Computed values

| compound | space group | expt. | method | volume [Å³ per atom] |
|---|---|---|---|---|
| β-BiI | C2/m, No. 12 | volume 39.78 Å³/atom (diffraction) | rVV10 | 41 |